Computed values

Task: estimate the HSE06+D3(BJ) result for a neutral Se antisite on the Te site (site 1 of 2) in Hf₅S₅Se₃Te₂ (Cm, No. 8) (30-atom host supercell).
Answer: calculated largest gap near E_F 0.809 eV and calculated electronic gap between occupied and empty levels 0.809 eV

Q: What does DD-r2SCANH give for a neutral H interstitial in NiBi2PtO6 (R3) (30-atom cell)?
A: The calculated largest gap near E_F is 1.320 eV, the calculated electronic gap between occupied and empty levels is 1.320 eV, the net magnetic moment of the simulation cell (spin only) is 5 Bohr magnetons and the largest single-site spin moment (m_max) is 1.696 Bohr magnetons.

Q: What does mBEEF give for a neutral Ag vacancy (site 2 of 2) in Ag₂TlBiCl₆ (R3, No. 146) (30-atom host supercell)?
A: The calculated largest gap near E_F is 2.899 eV and the calculated electronic gap between occupied and empty levels is 0.000 eV.

Experimentally, ZnMoO4 (P2/c) has an optical gap of 3.17 eV (at an unstated temperature, by optical absorption, on a powder of microcrystals).
Q: What does TM give for Sn substituting for Mo in ZnMoO4 (P2/c) (1 in 4) (remark: doubtful)?
A: The calculated largest gap near E_F is 2.119 eV.

Task: estimate the DD-r2SCANH result for In-site Pb in K₂NaInBr₄ (P2/m, No. 10) (1/4 substitution) (remark: doubtful).
Answer: calculated largest gap near E_F 2.853 eV

Q: What does DD-RSH-CAM give for a neutral Te interstitial in Sr4CaTe5 (I4/mmm) (30-atom cell)?
A: The calculated largest gap near E_F is 2.338 eV and the calculated electronic gap between occupied and empty levels is 2.338 eV.

Task: estimate the HSE06 result for In2GaP2As (I-4m2).
Answer: calculated largest gap near E_F 1.195 eV and calculated electronic gap between occupied and empty levels 1.195 eV

Q: What does evGW0@r2SCAN give for Bi2InSe4I (C2/m)?
A: The calculated largest gap near E_F is 1.862 eV and the calculated electronic gap between occupied and empty levels is 1.862 eV.